HSE06+D3 predicts that NS3F (Pc) has a computed bandgap energy of 3.15 eV.

DFT-r2SCAN predicts that SnInO4 (I-4m2) (-2.4% biaxial strain in the (110) plane) has a computed bandgap energy of 0.00 eV.

optB88-vdW predicts that GaAs5 (Cc, monoclinic) (under 8 GPa pressure) has a computed bandgap energy of 0.00 eV.

DFT-HSE06 gives Zr6GeSi (P-6m2) a computed bandgap energy of 0.00 eV.

r2SCAN+SOC predicts that Ru7Ti2 (Fmmm, orthorhombic) (uniaxially strained by +1.5% along [001], zero transverse strain) has a computed bandgap energy of 0.00 eV.

rVV10 predicts that C8H12 (C2/c, monoclinic) (under 2 GPa pressure) has a computed bandgap energy of 5.76 eV.

DFT (LDA) gives Al5PdY (P4/mmm, tetragonal) (ε_[100] = -0.5%, uniaxial) a computed bandgap energy of 0.00 eV.

Experimentally, Ti3La4O12 (R-3) has an optical gap of 3.9 eV (at an unstated temperature, from a diffuse-reflectance Tauc plot, on a powder). DFT-HSE06 gives Ti3La4O12 (R-3, rhombohedral) (sheared by +1.8% between the [11-20] and [1-100] axes) a computed bandgap energy of 4.49 eV.

DFT-HSE06 gives Ba3NbFe2S9 (P-3m1) (at 0.5 GPa) a computed bandgap energy of 0.00 eV.

DFT-r2SCAN gives PtHfSr2O6 (C2/m, monoclinic) (under 20 GPa pressure) a computed bandgap energy of 2.42 eV.

rev-vdW-DF2 gives HfTaSnTe6 (P3m1) (+3% uniaxial strain along [1-100], other dimensions held) a computed bandgap energy of 0.00 eV.

DFT-HSE06 gives MnHf2S4 (C2/m, monoclinic) a computed bandgap energy of 0.00 eV.

DFT-r2SCAN gives Zr4Sr3BaO12 (Amm2, orthorhombic) a computed bandgap energy of 4.03 eV.

DFT-r2SCAN predicts that Sc2FeSi2 (Immm, orthorhombic) has a computed bandgap energy of 0.00 eV.

LAK gives Ta2Se3 (P2_1/m, monoclinic) a computed bandgap energy of 0.00 eV.

When unstrained InGaZnO4 (R-3m) is measured, the band gap is 3.5 eV (single crystal). TASK gives IGZO (R3m, rhombohedral) (+1.5% biaxial strain parallel to (10-10)) a computed bandgap energy of 2.58 eV.

Measurements on ZrTiO4 (alloy, Pbcn) find a band gap of 3.65 eV (diffuse reflectance at room temperature). PBE0 gives zirconium titanate (C2/m, monoclinic) a computed bandgap energy of 5.07 eV.

AM05 gives FeMnRb2C6N6 (Fm-3m, cubic) (ε_[111] = +0.5%, uniaxial) a computed bandgap energy of 0.00 eV.

DFT-HSE06 gives Sn4Pb4Se2Te3S3 (Pm, monoclinic) a computed bandgap energy of 0.28 eV.

vdW-DF3-opt2 predicts that C7H9N (Fdd2) (at 2 GPa) has a computed bandgap energy of 3.65 eV.

AM05 gives PbCd3S2Te2 (R3m, rhombohedral) a computed bandgap energy of 0.34 eV.

When unstrained CsAuBr3 (distorted perovskite, I4/mmm) is measured, the optical gap is 1.6 eV (optical reflectivity). HSE06@PBE gives tetragonal CsAuBr3 perovskite (I4/mmm) (-2.4% biaxial strain in the (001) plane) a computed bandgap energy of 0.77 eV.

r2SCAN+SOC gives Co3Mn (P-6m2, hexagonal) (at the lattice parameters of WCo3) a computed bandgap energy of 0.00 eV.

v2-sregTM predicts that BiAsTe (Pnma, orthorhombic) (at the lattice parameters of BiAsSe) has a computed bandgap energy of 0.00 eV.

DD-RSH-CAM predicts that Bi4HgZnRb4Cs4 (C2/m, monoclinic) has a computed bandgap energy of 1.36 eV.

DFT-r2SCAN predicts that Ga2ZnHf (P4/mmm, tetragonal) has a computed bandgap energy of 0.00 eV.

WC predicts that Hg4CdZnS2Se4 (Cm, monoclinic) (+3% biaxial strain parallel to (100)) has a computed bandgap energy of 0.00 eV.

optB88-vdW gives Pd2SiGe2 (R3m, rhombohedral) a computed bandgap energy of 0.00 eV.

N12-SX predicts that SrMg6Al2 (P4/mmm) (+1.5% biaxial strain in the (001) plane, other dimensions held) has a computed bandgap energy of 0.00 eV.

AM05 predicts that H-type lanthanum disilicate (P-1, triclinic) (ε_[010] = -1.5%, uniaxial) has a computed bandgap energy of 4.77 eV.

DFT (LDA) predicts that In2TlCsICl3 (Pm, monoclinic) has a computed bandgap energy of 2.19 eV.

DFT-HSE06 gives Ta5TiGe3 (R3, rhombohedral) (-0.8% biaxial strain parallel to (0001)) a computed bandgap energy of 0.00 eV.